DFT results

WS2 [P63/mmc] was studied in r2SCAN+D3(BJ), where its lowest q = 0 optical phonon frequency ν_opt (minus sign if imaginary) equals 25.70 cm^-1.
Zr4Co7Ge6 [Im-3m, #229] (+1% uniaxial strain along [001]) was studied in DFT (LDA), where its theoretical E_gap equals 0.00 eV.
Within DFT-PBEsol, RuNiAl2 [P4/mmm, #123] (+1.5% shear strain between [100] and [001]) (remark: without LO-TO splitting) is found to have a highest-frequency Γ mode without LO–TO splitting of 387 cm^-1.
PtCoCuAl [P4mm, #99] (on the lattice of TiCoCuAl) was studied in DFT-PBEsol, where its total magnetic moment per atom equals 0.29 μB per atom.
Within SCAN, Zr2TiMoSe8 [P2/m] (-4.5% uniaxial strain along [010]) (remark: doubtful: the average over energy may be far from the value at the Fermi level itself, and can even change the other way) is found to have a mean density of states in a window of roughly ±0.4 eV centred on EF of 0.422 states/eV per atom.
Within SevenNet-0 (machine-learned potential), Al3N2As [P3m1, #156] is found to have a polycrystalline shear modulus in the Voigt-Reuss-Hill approximation of 41.84 GPa, a VRH Young's modulus of 112.5 GPa, an elastic modulus C11 of 169.6 GPa, an elastic modulus C12 of 68.74 GPa, an elastic modulus C13 of 91.32 GPa and an elastic modulus C33 of 293.8 GPa.
Within SevenNet-0 (machine-learned potential), Nb2AgCu3 [P3m1] (remark: without LO-TO splitting) is found to have a highest-frequency Γ mode without LO–TO splitting of 222 cm^-1.
As measured, Sn (I41/amd) has a volume of 27.06 Å³/atom (298 K, diffraction). Sn [Imma] was studied in PET-OMAD-S (machine-learned potential), where its volume equals 26.8 Å³/atom.
Fe3Li3Se4 [Cm, #8] was studied in PET-OMat-S (machine-learned potential) (remark: not the ground state), where its volume equals 19.7 Å³/atom.
Within DFT-PBE, BaTi3O6 [P4/mmm, #123] (at 3 GPa) is found to have a lattice constant a of 3.945 Å, a cell parameter along the c axis of 7.677 Å, a crystal density of 5.239 g cm⁻³, an avg. NN distance rNN of 2.077 Å, a minimum first-shell distance around Ba of 2.790 Å and a maximum first-shell Ba–neighbour separation r_max of 2.908 Å.
When SiC (F-43m) is measured, the band gap is 2.2 eV (3C, 298 K). Within DFT (LDA), 3C-SiC [F-43m] is found to have a theoretical E_gap of 1.36 eV.
Within DFT-PBEsol, Sn2Si3 [Imm2, #44] (+1% biaxial strain in the (100) plane, other dimensions held) is found to have a mean density of states in a window of roughly ±0.2 eV centred on EF of 0.061 states/eV per atom, a strain energy of 2.547 meV per atom and an average in-plane stress (tensile positive) of 1.571 GPa.
Within DFT-PBEsol, an ultrathin sheet of lead(II) chloride is found to have an EA of 4.27 eV.
Ag7Mg [P-6m2, #187] was studied in DFT-PBEsol, where its crystal density equals 9.634 g cm⁻³, its avg. NN distance rNN equals 2.871 Å, its lattice constant a equals 5.747 Å, its cell parameter along the c axis equals 4.696 Å and its Ag-site bond length averaged over the 12 nearest neighbours equals 2.874 Å.
Within DFT-r2SCAN, Ge3Sb2S3Te3 [Cm, #8] (+0.75% biaxial strain in the (100) plane) is found to have a lattice constant a of 12.99 Å, a length of lattice vector b of 5.933 Å, a cell parameter along the c axis of 8.969 Å, a crystal density of 4.940 g cm⁻³, an avg. NN distance rNN of 2.554 Å and a minimum first-shell distance around Te of 2.720 Å.
InAl5P6 [P3m1, #156] was studied in MACE-MPA-0+D3(BJ) (machine-learned potential), where its elastic modulus C44 equals 32.37 GPa, its Hill-averaged Poisson ratio equals 0.311, its empirical Vickers hardness estimate equals 5.913 GPa, its longitudinal sound speed in the polycrystalline material equals 7.064 km s⁻¹, its polycrystalline shear wave velocity equals 3.700 km s⁻¹ and its θD^el equals 446.1 K.
Al2PSb [P-4m2] (-1.2% uniaxial strain along [100]) was studied in DFT-HSE06, where its theoretical minimum vertical band gap equals 1.155 eV.
Within rev-vdW-DF2, MnCl2 [C2/m] (+2.4% biaxial strain in the (001) plane) is found to have a total magnetic moment per atom of 0.00 μB per atom.
Within DFT-PBEsol, Fe9Co5Ni2 [P4/mmm, #123] (-3.6% uniaxial strain along [100]) is found to have a mean density of states in a window of roughly ±0.4 eV centred on EF of 0.946 states/eV per atom, a spin polarization around the Fermi energy of -59.83 %, a maximum local spin moment of 2.658 μB and a uniaxial stress (tension positive) of -4.197 GPa.
Within DFT-PBEsol, TiTa2NbN4 [P2/m] (at 6 GPa) is found to have a volume of 10.1 Å³/atom.
Within PBE+D3(BJ), AgBiPCl [Pmn21, #31] (-0.75% uniaxial strain along [100]) is found to have a lattice constant a of 4.037 Å, a length of lattice vector b of 10.70 Å, a cell parameter along the c axis of 4.277 Å, a crystal density of 6.887 g cm⁻³, an avg. NN distance rNN of 2.553 Å and a minimum first-shell distance around Bi of 2.710 Å.
Experiment gives MnI2 (P-3m1) a band gap of 4.4 eV (film, 1 layer, scanning tunnelling microscopy and spectroscopy). Within DFT-PBE, manganese iodide [C2/m, #12] (+1.6% uniaxial strain along [010]) is found to have a theoretical E_gap of 1.32 eV.
Within DFT-PBEsol, Na2SrV4O12 [P4/nbm, #125] (+3% uniaxial strain along [110], other dimensions held) is found to have an avg. NN distance rNN of 1.816 Å, a minimum first-shell distance around V of 1.651 Å and a maximum first-shell V–neighbour separation r_max of 1.803 Å.
HfWO5 [Pmc21, #26] was studied in PET-OMat-S (machine-learned potential), where its polycrystalline shear modulus in the Voigt-Reuss-Hill approximation equals 30.06 GPa, its VRH Young's modulus equals 74.06 GPa, its Hill-averaged Poisson ratio equals 0.232, its longitudinal sound speed in the polycrystalline material equals 3.820 km s⁻¹, its polycrystalline shear wave velocity equals 2.257 km s⁻¹ and its θD^el equals 285.2 K.
In the lab, CdZn3O4 (alloy, P63mc) shows a band gap of 2.46 eV (film, near-band-edge luminescence). Within DFT-PBE, CdZn3O4 [Amm2, #38] (on the lattice of MgZn3O4) is found to have a theoretical E_gap of 0.39 eV.
Within optB88-vdW, In3PAs2 [I-4m2, #119] is found to have a volume of 28.9 Å³/atom.
Within PET-OMat-S (machine-learned potential), TaNbC [Pm, #6] is found to have a formation energy per atom of -0.57 eV per atom.
Within rVV10, SnGeSb4S8 [R-3m, #166] is found to have a formation energy per atom of -0.40 eV per atom.
Within DFT-PBEsol, PbNi2O3 [Cmmm, #65] (at 2 GPa) is found to have a mean density of states in a window of roughly ±0.2 eV centred on EF of 0.661 states/eV per atom, a spin polarization around the Fermi energy of -28.74 % and a maximum local spin moment of 0.217 μB.
LaLuAl2O6 [I-42m] (+2.4% uniaxial strain along [001]) was studied in DFT-PBE, where its orientationally averaged effective hole mass (harmonic average) equals 0.946 m₀, its strain energy equals 4.839 meV per atom and its uniaxial stress (tension positive) equals 6.132 GPa.
RuCo2IrSi8 [Pmmm, #47] was studied in DFT-PBE, where its mean density of states in a window of roughly ±0.4 eV centred on EF equals 0.386 states/eV per atom.
Within PET-OMAD-S (machine-learned potential), Ge3SSeTe [Cm, #8] (+0.8% uniaxial strain along [001]) is found to have a strain energy of 0.131 meV per atom and a uniaxial stress (tension positive) of 0.242 GPa.